Simulation summary

At the DFT-PBEsol level, PtCuAl2 (P2/m) (+3% biaxial strain in the (001) plane) shows a volume per atom of 14.5 Å³/atom.

At the hybrid DFT (HSE06) level, a nanosheet of Ge$_2$SSe (+1% uniaxial strain along a shortest lattice vector) shows a calculated direct band gap of 1.496 eV.

According to PBE+D3(BJ), Sr$_3$Ga$_2$O$_5$Cl$_2$ (I4/mmm) has a formation energy per atom of -2.49 eV per atom.

At the PBE+D3(BJ) level, InGa$_3$Te$_2$Se$_2$ (P3m1) (-2.4% biaxial strain in the (0001) plane) shows a calculated direct band gap of 0.778 eV.

At the DFT-PBE level, Ta$_7$Fe$_6$B$_2$C$_6$ (P6/m) shows a formation energy per atom of -0.08 eV per atom.

According to GFN1-xTB (tight binding), MoW3S8 (R3m) has a volume per atom of 17.0 Å³/atom.

At the PBE+D3(BJ) level, alpha-BeI$_2$ (Ibam) (+1.6% uniaxial strain along [001]) shows a volume per atom of 33.7 Å³/atom. Experimentally, unstrained BeI2 (Ibam) has a volume of 34.29 Å³/atom (diffraction).

At the DFT-PBEsol level, Nb3Co3Ge2Si (P-62m) shows a formation energy per atom of -0.55 eV per atom.